DFT results

[MACE-MPA-0 (machine-learned potential)] NbTi5 (P6/mmm, #191): volume = 17 Å³ per atom
[PBEsol] GaCo3Ti2 (R-3m, #166): volume = 13 Å³ per atom
[r2SCAN] Al5Cu2NiCo2 (Cm, #8): volume = 13 Å³ per atom
[HSE06] Al6Pb4O12Te (I-43m, #217): volume = 18 Å³ per atom
[r2SCAN] Ga4NPSb2 (R3m): volume = 22 Å³ per atom
[PBEsol] Cd4PdPt (P4/mmm, #123): volume = 21 Å³ per atom
[r2SCAN] GaZn2Rh (P21/m, #11): volume = 14 Å³ per atom
[r2SCAN] CdAg3KC6N6 (P312, #149): volume = 20 Å³ per atom
[r2SCAN] Al3GaIn3P7 (R3m, #160), -1% (0001) biaxial strain: volume = 22 Å³ per atom
[optPBE-vdW] SnCd2PbS4 (Pmmm, #47): volume = 24 Å³ per atom
[MACE-MPA-0 (machine-learned potential)] TiBaSe3 (P4mm, #99): volume = 27 Å³ per atom
[SevenNet-0 (machine-learned potential)] Ni3Pt4RuSi4 (Pm, #6): volume = 13 Å³ per atom
[r2SCAN+D4] In2BaO4 (R-3m, #166): volume = 17 Å³ per atom [measured: In2BaO4 (P21/c): volume = 14.68 Å³/atom (diffraction)]
[PBEsol] corundum-type V2O3 (R-3c), at 9 GPa (remark: doubtful): volume = 9 Å³ per atom [measured: V2O3 (R-3c) at ambient pressure: volume = 9.88 Å³/atom (diffraction)]
[SevenNet-l3i5 (machine-learned potential)] InNi4Au (P-6m2, #187): volume = 14 Å³ per atom
[PET-OMAD-S (machine-learned potential)] InZr3N2 (P63/mmc, #194), at 12 GPa: volume = 14 Å³ per atom
[MACE-MPA-0+D3(BJ) (machine-learned potential)] C2H8ClNOGe (P-1, #2), at 4.5 GPa: volume = 10 Å³ per atom
[PBEsol] ZnSnPb2Te4 (P4/mmm, #123), at 6 GPa: volume = 27 Å³ per atom
[r2SCAN+D3(BJ)] BiSbTe3 (R3m, #160): volume = 34 Å³ per atom
[PET-MAD-S 1.6 (machine-learned potential)] Al8NiCoRh6 (I4/mmm, #139): volume = 13 Å³ per atom
[SG4] CoNb2 (I4/mcm, #140): volume = 15 Å³ per atom
[r2SCAN] Ca2Rh (I4/mcm): volume = 26 Å³ per atom
[HSE06+D3] Pb2CdMgO4 (Pmm2, #25) (remark: doubtful: it relaxed to a cell whose proportions differ from the given one's by over 8%): volume = 19 Å³ per atom
[r2SCAN] La8Sb3As2S3 (C2/m, #12), +1% [001] uniaxial strain: volume = 31 Å³ per atom